First-principles data

PET-OMat-S (machine-learned potential) run on ScY2AsN4 in Pmm2 finished: lowest zone-centre optic mode frequency (negative when imaginary) = -345.0 cm⁻¹
r2SCAN run on ZrHfCo4Si4 in C2/m, biaxially strained by +1% in the (010) plane finished: length of lattice vector a = 10.37 angstrom, cell parameter along the b axis = 3.681 angstrom, c lattice constant = 7.491 angstrom, calculated density = 7.691 g/cm3, average nearest-neighbor distance = 2.355 angstrom, minimum distance from Zr to its nearest neighbors = 2.880 angstrom
PET-MAD-S 1.6 (machine-learned potential) run on K5RbS6 in Amm2, -4.5% biaxial strain in the (100) plane finished: elastic strain energy = 15.78 meV atom⁻¹, average of the two in-plane principal stresses (tension taken as positive) = -1.794 GPa
rev-vdW-DF2 run on ZnPbSe2 in P-6m2, at the lattice parameters of PbZnS2 finished: average nearest-neighbor distance = 2.526 angstrom, mean radius of the first coordination shell around the selenium site = 2.575 angstrom
LDA run on Hf3SnO8 in P3m1, biaxially strained by -0.8% in the (0001) plane finished: electron effective mass m* = 1.07 m_e
PET-MAD-S 1.6 (machine-learned potential) run on Ga4NPSb2 in R3m, 1 GPa finished: V/N = 21.8 Å³/atom
PBE run on 24R-SiC, under uniaxial strain of +1.5% in the [11-20] direction finished: V/N = 10.6 Å³/atom; vs experiment: unstrained SiC (24-layer polytype, R3m): volume = 10.37 Å³/atom (diffraction)
PET-OMAD-S+D3(BJ) (machine-learned potential) run on GaAlIn2O6 in R3, biaxially strained by +0.8% in the (0001) plane finished: V/N = 10.8 Å³/atom
r2SCAN run on ReNbS4 in P-6m2 finished: D(E) averaged from about 0.2 eV below to about 0.2 eV above EF = 0.693 states/eV per atom
rev-vdW-DF2 run on wurtzite AlAs, +3% (0001) biaxial strain, out-of-plane dimension fixed finished: elastic strain energy = 20.92 meV atom⁻¹, average of the two in-plane principal stresses (tension taken as positive) = 4.452 GPa
PBE run on NiClI, 2D sheet, both in-plane lattice constants changed by -1.2% (remark: doubtful) finished: net spin moment = 0.65 μB per atom
PBE run on W2NbTaS8 in Cmmm finished: calculated Eg = 0.00 eV
PBE run on PdIrMn3Mo3 in Pm finished: D(E) averaged from about 0.2 eV below to about 0.2 eV above EF = 1.162 states/eV per atom
PBE+D3(BJ) run on SnVSe4 in P-3m1, under uniaxial strain of -1% in the [11-20] direction finished: net spin moment = 0.19 μB per atom
PBE run on fluorite-type PtGa2 in Fm-3m finished: D(E) averaged from about 0.2 eV below to about 0.2 eV above EF = 0.438 states/eV per atom, mean Fermi velocity ⟨vF⟩ = 9.584 10⁵ m/s, Voigt–Reuss–Hill shear modulus = 20.10 GPa, Young's modulus (Voigt–Reuss–Hill average) = 56.83 GPa, C11 = 126.7 GPa, C12 = 101.8 GPa
PBE run on WO3 in Pm-3m finished: length of lattice vector a = 3.821 angstrom, calculated density = 6.899 g/cm3, average nearest-neighbor distance = 1.911 angstrom; vs experiment: a = 3.772 Å (powder); WO3 (P21/c): density = 7.16 g/cm³ (crystalline, approximate)
r2SCAN run on CoFeSr3O6 in R-3c finished: maximum spin magnetic moment on a single atom = 4.030 μ_B
EAM (force field) run on Pt2AgNi in P4/mmm (remark: without LO-TO splitting) finished: ω_max(Γ) = 219 cm⁻¹
PBEsol run on ScBP2 in Amm2, at 4 GPa finished: D(E) averaged from about 0.4 eV below to about 0.4 eV above EF = 0.223 states/eV per atom
optB88-vdW run on SnS2 in Pa-3 finished: lowest zone-centre optic mode frequency (negative when imaginary) = -55.61 cm⁻¹
r2SCAN run on Al2Ni in I4/mmm, sheared by +6.75% between the [001] and [100] axes (remark: without LO-TO splitting) finished: ω_max(Γ) = 457 cm⁻¹
rigid-ion Morse (force field) run on MgZnSc4O8 in F-43m, +1.2% uniaxial strain along [001] finished: elastic strain energy = 0.859 meV atom⁻¹, uniaxial stress (tension positive) = 1.964 GPa
LAK run on AgAlTe2 in P-421m finished: D(E) averaged from about 0.2 eV below to about 0.2 eV above EF = 0.052 states/eV per atom
PBEsol run on KLaHfO4 in P4/nmm (remark: without LO-TO splitting) finished: ω_max(Γ) = 749 cm⁻¹
PBEsol run on MnNaO2 in P2/c, -2.4% (010) biaxial strain, out-of-plane dimension fixed finished: net spin moment = 0.00 μB per atom
PET-OMat-S (machine-learned potential) run on W2GeSi3 in P2/m, sheared by +2.25% between the [001] and [010] axes finished: elastic strain energy = 2.522 meV atom⁻¹, τ = 2.554 GPa
PBE run on Cu2CoTi in P4mm finished: mean Fermi velocity ⟨vF⟩ = 2.703 10⁵ m/s
rev-vdW-DF2 run on SnGeO2 in Cmc21, 4 GPa finished: longest Sn bond length in the first coordination shell = 2.415 angstrom, ΔV/V = -9.768 %
revPBE run on SiGe in P-6m2, -0.8% uniaxial strain along [11-20] finished: calculated Eg = 0.15 eV; vs experiment: Si0.5Ge0.5 (alloy, amorphous): optical gap = 1.45 eV (film, hydrogenated a-Si,Ge:H, about 50 at.% Ge, glow discharge, Tauc plot)
PET-OMAD-S (machine-learned potential) run on Sn2GeSi in Pm finished: formation energy = 0.09 eV/atom
r2SCAN run on InB2As3 in P3m1 finished: D(E) averaged from about 0.2 eV below to about 0.2 eV above EF = 0.275 states/eV per atom, C11 = 174.0 GPa, C12 = 50.64 GPa, C13 = 10.67 GPa, C33 = 50.83 GPa, C44 = -4.34 GPa
LDA run on LiScO2 in P41212 finished: electron effective mass m* = 0.61 m_e